First-principles data

- CuInPd$_2$ in Fm-3m: DFT-PBEsol (remark: without LO-TO splitting) top optical phonon 192 cm⁻¹
- KLi$_2$Se$_4$V in I-42m: PET-MAD-S 1.6+D3(BJ) (machine-learned potential) volume 25 Å³ per atom
- Al$_4$Ge$_4$Sc$_3$Y in Cm: SevenNet-0 (machine-learned potential) volume 19 Å³ per atom
- Rh$_2$TiZn in Pmmm: optB86b-vdW volume 14 Å³ per atom
- Pb5Se4Te in C2/m, +1.5% uniaxial strain along [001]: DFT-PBEsol lowest optical phonon at the zone centre (negative if imaginary) 36.54 cm⁻¹
- MgMoO$_6$RaSr in F-43m: MS0 theoretical band gap 2.4 eV
- Ba$_2$MgO$_6$Te in Fm-3m: DFT-PBEsol longitudinal speed of sound in a polycrystal 5.963 km/s, transverse speed of sound in a polycrystal 3.502 km/s, elastic Debye temperature 487.8 K
- Hf$_3$ScTa$_2$ in P-62m: DFT-HSE06 theoretical band gap 0.0 eV
- HgNi in Pm-3m, -2.25% biaxial strain in the (001) plane: HISS density of states within about 0.2 eV of the Fermi level 0.363 states/eV per atom, mean Fermi velocity 9.345 10⁵ m/s, energy relative to the unstrained cell -0.300 meV/atom, mean in-plane stress, positive in tension -0.572 GPa
- Cd4Zn2Se2TeS3 in P1: DFT-PBEsol mean electron mass 0.10 electron masses
- Br$_2$K in C2/m: DFT-PBEsol lattice constant a 8.765 Å, lattice constant b 4.906 Å, lattice constant c 11.98 Å, density 2.711 g/cm³, mean distance to the nearest neighbour 2.900 Å, β of the conventional cell 108.9 °
- AuCaSb in Amm2: DFT-r2SCAN theoretical band gap 0.0 eV
- CsGdO$_2$ in P6$_3$/mmc: DFT-PBEsol theoretical band gap 2.3 eV
- Ru6ZnSi in P4/mmm: DFT-r2SCAN density of states within about 0.2 eV of the Fermi level 1.027 states/eV per atom
- MgO$_5$TiZr in Cmc2$_1$, at 2 GPa: DFT-HSE06 theoretical band gap 5.0 eV
- AlLaSn$_2$ in P-3m1, on the lattice of LaAlGe2: DFT-PBEsol density of states within about 0.2 eV of the Fermi level 0.433 states/eV per atom
- Ni2CuAl in I4/mmm, +0.5% biaxial strain in the (001) plane: PET-OMat-S (machine-learned potential) energy relative to the unstrained cell 0.279 meV/atom, mean in-plane stress, positive in tension 0.743 GPa
- Cd4Hg2S3Se3 in Cm: DFT-PBEsol shear modulus (Hill average) 15.59 GPa, Young's modulus (Hill average) 42.77 GPa, highest zone-centre vibration of the computed cell 281.2 cm⁻¹, Poisson's ratio (Hill average) 0.372, longitudinal speed of sound in a polycrystal 3.521 km/s, transverse speed of sound in a polycrystal 1.591 km/s
- Al$_2$Ga$_2$LaY in P-3m1: DFT-PBEsol volume 22 Å³ per atom
- CsBeBrCl2 in Cc: DFT-HSE06 theoretical smallest direct gap 6.450 eV
- Li$_3$O$_4$Ta in C2/m, -1% biaxial strain in the (001) plane: MACE-MPA-0 (machine-learned potential) volume 10 Å³ per atom [experiment: unstrained Li3O4Ta (C2/c): volume = 9.43 Å³/atom (293 K, diffraction)]
- HfO$_6$PbSc$_2$ in R3: DFT-r2SCAN density 7.290 g/cm³, mean distance to the nearest neighbour 2.099 Å, lattice constant a 5.549 Å, lattice constant c 14.65 Å, mean distance from the Hf site to its 6 nearest neighbours 2.107 Å
- wurtzite CdTe in P63mc: DFT-HSE06 theoretical smallest direct gap 1.546 eV [experiment: CdTe (P63mc): band gap = 1.47 eV (film, UV-Vis absorption)]
- BiFS$_3$Se$_2$ in P1: rVV10 lowest optical phonon at the zone centre (negative if imaginary) 31.81 cm⁻¹